First-principles data

Within optB88-vdW, Pt2SSe3 (Pm) (remark: doubtful: it relaxed to a cell whose proportions differ from the given one's by over 8%) is found to have a DOS near EF (about ±0.4 eV) of 0.172 states/eV per atom.
Within PBEsol+D3, B8N5P3 (P3m1) is found to have a DOS near EF (about ±0.4 eV) of 0.128 states/eV per atom.
ReW2NbS8 (P3m1) was studied in LDA, where its DOS near EF (about ±0.4 eV) equals 0.381 states/eV per atom.
Within PBEsol, Ni3CoSi8 (Pm-3m) (+1.6% isotropic strain within the (110) plane) (remark: doubtful) is found to have a DOS near EF (about ±0.4 eV) of 0.189 states/eV per atom.
cubic perovskite SrFeO3 (Pm-3m) (spins ferromagnetic) was studied in PBE, where its DOS near EF (about ±0.4 eV) equals 0.256 states/eV per atom, its spin polarization near the Fermi level equals -31.93 % and its largest atomic spin magnetic moment equals 2.839 Bohr magnetons. When SrFeO3 (perovskite, Pm-3m) is measured, the ordered moment is 2.7 μB (for Fe, 77 K, helical spin structure).
HfTaC2 (P2/m) (+2.4% uniaxial strain along [100]) was studied in PBE, where its DOS near EF (about ±0.4 eV) equals 0.263 states/eV per atom, its ΔE vs. the undeformed cell equals 9.462 meV/atom and its longitudinal stress in uniaxial tension (+) or compression (−) equals 10.83 GPa.
Within SCAN, L10 FePd (magnetic ordering: ferromagnetic) is found to have a DOS near EF (about ±0.4 eV) of 0.578 states/eV per atom, a spin polarization near the Fermi level of -56.13 % and a largest atomic spin magnetic moment of 3.163 Bohr magnetons. Measurements on FePd (P4/mmm) find an ordered moment of 3.01 μB (for Fe, extrapolated from room temperature to 0 K, by neutron diffraction).
MoWTa2Se8 (Pmm2) was studied in r2SCAN+rVV10 (remark: doubtful), where its DOS near EF (about ±0.4 eV) equals 0.425 states/eV per atom.
Within LDA, As2PI (P3m1) is found to have a DOS near EF (about ±0.4 eV) of 0.395 states/eV per atom.
Within LDA, Mn3VO8 (Pmmm) is found to have a DOS near EF (about ±0.4 eV) of 0.361 states/eV per atom, a spin polarization near the Fermi level of 2.91 % and a largest atomic spin magnetic moment of 2.459 Bohr magnetons.
CuInO (C2/c) was studied in LDA (remark: doubtful: the average over energy may be far from the value at the Fermi level itself, and can even change the other way), where its DOS near EF (about ±0.4 eV) equals 0.207 states/eV per atom.
Within optB86b-vdW, CrHf4NbN6 (P-3m1) is found to have a DOS near EF (about ±0.4 eV) of 0.327 states/eV per atom, a spin polarization near the Fermi level of -9.65 % and a largest atomic spin magnetic moment of 1.913 Bohr magnetons.
Within PBE, NiPt7Ge3Si5 (Pm) (-2.4% isotropic strain within the (001) plane) is found to have a DOS near EF (about ±0.4 eV) of 0.301 states/eV per atom.
NbHf7C4 (R3m) was studied in PBE, where its DOS near EF (about ±0.4 eV) equals 0.434 states/eV per atom.
NbTa3Hf2C6 (Pm) (-1% isotropic strain within the (001) plane) was studied in PBEsol, where its DOS near EF (about ±0.4 eV) equals 0.282 states/eV per atom, its ΔE vs. the undeformed cell equals 4.524 meV/atom and its avg. in-plane stress (+ = tension) equals -6.385 GPa.
Within LAK, Sn3Cu2Ag10Sb (Pm) (uniaxial strain ∥ [010]: +1.6%) is found to have a DOS near EF (about ±0.4 eV) of 0.248 states/eV per atom.